Computed values

At the PBEsol level, the Se$_{\mathrm{Te}}$ defect (next to 4 Zn) in trigonal Zn$_2$MgTe$_3$ (space group P3m1) (sublattice concentration 1/12) shows a unit-cell edge length a of 4.337 Å, a c of 10.74 Å, an average distance from the dopant site to its 4 nearest neighbors of 2.510 Å and a change in average atomic volume of -1.698 %.

At the PET-MAD-S 1.6 (machine-learned potential) level, hexagonal WHfN$_2$ (space group P-6m2) shows a V/N of 11 Å³ per atom.

According to LDA, the (11-20) surface of ZnSiPAs (space group R3m) (7.7 Å film) has an electron affinity (EA) of 4.9 eV.

According to LDA, the (10-11) surface of PtCu (space group R-3m) (6.9 Å film) has a vacuum work function of 5.6 eV.

According to PBE, the (010) surface of PtPdSi2 (space group P21/m) (3.6 Å film) has a N(E) within ~0.2 eV of E$_F$ of 0.624 states/eV per atom.

At the PBEsol level, a trigonal AlGaInAs$_3$(11-20) slab (space group P3m1) (t$_{film}$ = 6.2 Å) shows an ionization potential of 5.1 eV.

According to PBE, the Al$_{\mathrm{Si}}$ defect in rhombohedral Ge$_7$Si (space group R3m) (sublattice concentration 1/4) has a unit-cell edge length a of 4.055 Å, a c of 39.80 Å, an average distance from the dopant site to its 4 nearest neighbors of 2.480 Å and a change in average atomic volume of 0.540 %.

According to PBE, a hexagonal BiMn(10-10) slab (space group P6$_3$/mmc) (t$_{film}$ = 3.7 Å) has a surface energy per unit area of 0.6 J m-2.

According to PBEsol, an orthorhombic Mo$_2$AsP(100) slab (space group Pmn2$_1$) (t$_{film}$ = 6.5 Å) has a ⟨d$_{NN}$⟩ of 2.394 Å, a film thickness (nucleus to nucleus) of 5.051 Å and a minimum atomic pair distance r$_{min}$ of 2.302 Å.

At the r2SCAN level, a sheet of Pb2Ge2SSe2Te (remark: doubtful: it includes the strain energy of another functional's geometry) shows a mixing energy relative to isostructural Pb$_4$SSe$_2$Te and Ge$_4$SSe$_2$Te sheets of 55.15 meV per atom.

According to PBEsol, a monoclinic TiSiGe(100) slab (space group C2/m) (t$_{film}$ = 13.7 Å) has a N(E) within ~0.2 eV of E$_F$ of 0.358 states/eV per atom.

According to rVV10, a sheet of AuI (space group P42/ncm) (1 layer) has a hole effective mass m$_h$* harmonically averaged over directions of 0.380 m_0.

At the PBE level, rhombohedral SnZnMgSiO$_6$ (space group R3) shows a low-frequency dielectric constant of 18.

At the PBE level, a monoclinic ZnPd$_4$Mn(010) slab (space group P2$_1$/m) (t$_{film}$ = 4.1 Å) (remark: not the ground state) shows a N(E) within ~0.2 eV of E$_F$ of 0.444 states/eV per atom and a largest atomic spin magnetic moment of 4.069 μB.

According to PBE, Fe substituting for Sn in cubic BaSnO3 (space group Pm-3m) (14.3% Fe) has a calculated E$_{gap}$ (HOMO-LUMO) of 0.000 eV.

According to PBEsol, the O$_{\mathrm{N}}$ defect (next to 4 Nb and 2 Ta) in orthorhombic NbTaN$_2$ (space group Pmm2) (sublattice concentration 1/16) has a substitutional energy of -0.7 eV.

At the LDA level, an orthorhombic InB$_2$P$_3$(100) slab (space group Imm2) (t$_{film}$ = 6.8 Å) shows an electron affinity (EA) of 4.7 eV.

According to PBEsol, monoclinic HgZn$_5$S$_6$ (space group Pm) has a hole effective mass m$_h$* harmonically averaged over directions of 0.362 m_0.

According to PBEsol, a WC-type MoC(11-20) slab (t$_{film}$ = 5.8 Å) has a vacuum work function of 4.3 eV. When MoC (phase not stated) is measured, the work function is 3.8 eV.

According to PET-OMat-S (machine-learned potential), the Va$_{\mathrm{S}}$[0] defect (next to 3 Ta) in hexagonal WTaS$_4$ (space group P-6m2) (24 atoms per supercell, pure elements as reference) (remark: doubtful: it includes the strain energy of another functional's geometry) has an energy of formation of 2.7 eV.

At the r2SCAN level, a fcc Ca(110) slab (space group Fm-3m) (t$_{film}$ = 9.8 Å) shows a N(E) within ~0.2 eV of E$_F$ of 1.248 states/eV per atom.

At the r2SCAN+rVV10 level, a rhombohedral SnGe$_3$(11-20) slab (space group R3m) (slab thickness 6.3 Å, H-passivated) shows an ionization potential of 4.7 eV.

At the SCAN level, B substituting for C (site 2 of 2) in Si3C2 (space group R-3m) (1 in 16) shows a N(E) within ~0.4 eV of E$_F$ of 0.077 states/eV per atom.

At the PBEsol level, the (10-10) surface of hexagonal Pd2Ge (space group P-62m) (11.6 Å film) shows a calculated VBM–CBM gap of 0.0 eV.

According to HSE06, a nanosheet of monoclinic CrPS$_4$ (space group C2/m) (2 monolayers) has a calculated VBM–CBM gap of 2.1 eV. Experimentally, bulk CrPS4 (C2/m) has an optical gap of 1.4 eV (optical absorption edge).

At the PET-MAD-S 1.6 (machine-learned potential) level, a nanosheet of rhombohedral GeSb$_2$Te$_4$ (space group R3m) (1 monolayer) (remark: doubtful: it includes the strain energy of another functional's geometry) shows an E$_{form}$ of -0.1 eV atom⁻¹.

At the PBE level, the (11-20) surface of GaAl3As4 (space group P-3m1) (3.7 Å film) shows a vacuum work function of 5.4 eV.

According to PBEsol, cubic Ru$_3$CoSi$_8$ (space group Pm-3m) has a N(E) within ~0.4 eV of E$_F$ of 0.510 states/eV per atom and a frequency of the highest optical mode at Γ in the computed cell of 367.9 cm^-1.

At the PW91 level, the (11-20) surface of GeSi3 (space group R3m) (9.7 Å film, hydrogen-capped) (remark: doubtful: it includes the strain energy of another functional's geometry) shows a surface formation energy with respect to the bulk and H$_2$ molecules of 0.165 J m-2.

At the r2SCAN+D3(BJ) level, SiSe2 (space group C2/c) shows a unit-cell edge length a of 8.329 Å, a length of lattice vector b of 9.676 Å, a c of 5.840 Å, a calculated density of 3.678 g cm⁻³, a ⟨d$_{NN}$⟩ of 2.281 Å and a mean separation ⟨d⟩ between silicon and its 4 closest neighbors of 2.281 Å. Experiment gives SiSe2 (Ibam) a density of 3.65 g/cm³.

According to r2SCAN+D3(BJ), rock-salt BaSe (space group Fm-3m) has an E$_{form}$ of -2.4 eV atom⁻¹. As measured, it has a formation enthalpy of -89 kcal/mol (298.15 K).

At the HSE06 level, a neutral Hg vacancy in CdHgZnSe3 (space group Imm2) (30-atom cell) (remark: doubtful) shows a total spin magnetic moment of the cell of 2 μB.